First-principles data

Calculations on trigonal Na$_2$PtC$_6$N$_6$ (space group P$\bar{3}$1m) with mTASK yield a calculated smallest direct gap of 6.593 eV.

With HSE06@PBE, we obtain for trigonal HfSn$_4$Se$_{10}$ (space group P$\bar{3}$m1) ((0001) biaxial strain, ε = +1.5%) a calculated smallest direct gap of 1.601 eV.

Calculations on orthorhombic In$_5$GaSb$_6$ (space group C222) with HSE yield a calculated smallest direct gap of 0.271 eV.

With HSE, we obtain for tetragonal AgBGeS$_4$ (space group I$\bar{4}$) a calculated smallest direct gap of 3.316 eV and a median energy of the optical transitions of 6.927 eV.

In experiments on SbO2 (Pna21), the band gap is 3.26 eV (powder, UV-vis absorption at room temperature). Calculations on clinocervantite (antimony tetroxide) with GW (G0W0 from r2SCAN) yield a calculated smallest direct gap of 4.144 eV.

Calculations on monoclinic 2,5-dithiobiurea (C$_2$H$_6$N$_4$S$_2$) (space group P2$_1$/c) with RS-DDH yield a calculated smallest direct gap of 3.693 eV.

With r²SCAN, we obtain for TiSiC2 (space group P63mc) (+3.6% shear strain between [0001] and [11-20]) a calculated smallest direct gap of 1.301 eV.

Calculations on C16H20S2 (space group P-1) (at 2 GPa) with vdW-DF3-opt2 yield a calculated smallest direct gap of 2.233 eV.

Calculations on C2HgN2 (space group I-42d) (at 4 GPa) with mBJ yield a calculated smallest direct gap of 5.636 eV.

In the lab, unstrained ZrS3 (ZrSe3 type, P21/m) shows a smallest direct gap of 2.57 eV (single crystal, E perpendicular to b, optical absorption). With r2SCAN+D3(BJ), we obtain for monoclinic zirconium trisulfide (ZrS$_3$) (space group P2$_1$/m) (-2.25% strain along [001], no Poisson relaxation) a calculated smallest direct gap of 1.536 eV.

With evGW@r2SCAN, we obtain for rhombohedral Y$_3$AlTe$_6$ (space group R$\bar{3}$) a calculated smallest direct gap of 2.168 eV.

With evGW@r2SCAN, we obtain for CaAg2S2 (space group P-3m1) (at 5 GPa) a calculated smallest direct gap of 2.217 eV and a median energy of the optical transitions of 6.825 eV.

Calculations on monoclinic C$_2$H$_3$AuClN (space group P2$_1$/m) (P = 1 GPa) with M08-SO yield a calculated smallest direct gap of 6.858 eV.

As measured, SiO2 (P42/mnm) has an optical gap of 8.75 eV (single crystal, 290 K, optical absorption threshold). Calculations on rutile-type silica with HSE yield a calculated smallest direct gap of 7.553 eV.

Calculations on triclinic C$_7$H$_5$NO$_5$ (space group P$\bar{1}$) ((001) biaxial strain, ε = -1.5%) with LDA yield a calculated smallest direct gap of 2.498 eV.

With HSE, we obtain for tetragonal MgSn$_2$Zn$_3$O$_6$ (space group P4mm) a calculated smallest direct gap of 2.358 eV.

With HSE, we obtain for rhombohedral Mn$_2$InTaO$_6$ (space group R3) a calculated smallest direct gap of 3.774 eV.

Calculations on trigonal LiAcFeH$_6$ (space group P3m1) with r2SCAN+SOC yield a calculated smallest direct gap of 1.092 eV.

With HSE06+D3(BJ), we obtain for triclinic C$_{10}$H$_5$ClF$_2$N$_2$OS (space group P$\bar{1}$) a calculated smallest direct gap of 3.659 eV.

Calculations on tetragonal Ga$_2$Se$_2$Te (space group I4$_1$md) ((100) biaxial strain, ε = +0.5%) with r²SCAN yield a calculated smallest direct gap of 2.158 eV.

Measurements on unstrained CdSiAs2 (I-42d) find a band gap of 1.6 eV. Calculations on chalcopyrite CdSiAs2 (space group I-42d) (-2.25% biaxial strain in the (100) plane) with vdW-DF2 yield a calculated smallest direct gap of 0.536 eV.

With LDA, we obtain for PbSnTe2 (space group Amm2) (remark: doubtful: the gap is so narrow that the bands may be crossed or inverted) a calculated smallest direct gap of 0.564 eV.

Measurements on Si (Fd-3m) find a smallest direct gap of 3.48 eV. With HSE, we obtain for tetragonal silicon (Si) (space group P4$_3$2$_1$2) a calculated smallest direct gap of 2.023 eV.

Calculations on triclinic Cs$_4$In$_4$As$_3$P (space group P1) with RS-DDH yield a calculated smallest direct gap of 1.518 eV.